DFT results

Formula & Symmetry & System & Theory & Remark & Result & observed \\
\hline
TiTaPtAl3 & Amm2 & (010) surface, 11.6 Å film & TASK & - & density of states within about 0.2 eV of the Fermi energy 0.460 states/eV per atom & - \\
scheelite-type CaMoO4 & I41/a & - & r²SCAN & - & bulk elastic modulus 85 GPa & bulk modulus 82 GPa (high-pressure X-ray diffraction) \\
UB$_2$C & R-3m & N$_\text{C}$ defect, 1 of 6 replaced & BEEF-vdW & doubtful: it includes the strain energy of another functional's geometry & substitution energy -1.0 eV & - \\
Au5Ag6Ga & Immm & (001) surface, 17.9 Å film & HISS & - & calculated energy gap 0.0 eV & - \\
IrRu$_2$Si$_3$ & P4/mmm & - & HSE06 & - & density of states within about 0.4 eV of the Fermi energy 0.352 states/eV per atom & - \\
Au2SnSb & R-3m & (10-10) surface, 11.7 Å film & r²SCAN & doubtful & density of states within about 0.2 eV of the Fermi energy 0.370 states/eV per atom & - \\
monoclinic scandium oxide fluoride (010) surface & P2$_1$/c & thickness t = 7.7 Å & r²SCAN & - & calculated minimum direct band gap 3.148 eV & - \\
Sn$_2$TaHf$_2$Se$_{10}$ & C2/m & two-dimensional (2D) nanosheet, 2 layers thick & mBEEF & doubtful: the cells may differ in a second way, such as a distortion that only some of them made, so their differences needn't come from the stated change & work function φ 5.7 eV & - \\
ZrHfAs$_2$S$_2$ & C2 & Ge$_\text{As}$ defect, 1 of 10 replaced & HSE06 & - & density of states within about 0.4 eV of the Fermi energy 0.133 states/eV per atom & - \\
Ga$_2$NiRhLa (100) surface & P4/nmm & thickness t = 6.4 Å & r2SCAN+rVV10 & - & surface formation energy 1.6 J/m² & - \\
osmium(IV) chloride & Cmmm & V$_\text{Cl}^{0}$ defect (2-fold site), 30-atom host supercell, Os-rich regime & HSE06+D3(BJ) & doubtful: it includes the strain energy of another functional's geometry & formation enthalpy 2.4 eV & - \\
Cd$_3$PbSe$_3$Te & Pmm2 & I$_\text{Te}$ defect, 1 of 4 replaced & LDA & doubtful: it includes the strain energy of another functional's geometry & substitution energy 0.5 eV & - \\